DFT results

MnSiSb$_2$ [P3m1] by DFT-LDA → calculated E$_g$ 0.00 eV
PbSn$_3$O$_4$ [P4mm], two-dimensional crystal, 1 layer by HSE06@PBE → calculated E$_g$ 3.62 eV
Cd4S3Se [Cm] by PW91 → calculated E$_g$ 0.94 eV
scheelite-type YVO$_4$ [I4$_1$/a] by HSE → calculated E$_g$ 4.26 eV; vs experiment: YVO4 (I41/amd): band gap = 3.5 eV
In$_5$GaSe$_6$ [Cm] by HSE06@PBE → calculated E$_g$ 1.06 eV
InGaAlP$_3$ [Imm2], (010) surface plane, 7.9 Å film by DFT-LDA → calculated E$_g$ 1.11 eV
rhombohedral BN, two-dimensional crystal, 1 layer by DFT-LDA → calculated E$_g$ 4.54 eV; vs experiment: BN (R3m): optical gap = 6.15 eV (film, 1 layer, 4 K, deep-UV reflectance contrast)
zinc-blende CdS [F-43m], (110) surface plane, 18.7 Å film by r²SCAN → calculated E$_g$ 1.74 eV; vs experiment: bulk CdS (sphalerite, F-43m): band gap = 2.42 eV (298 K)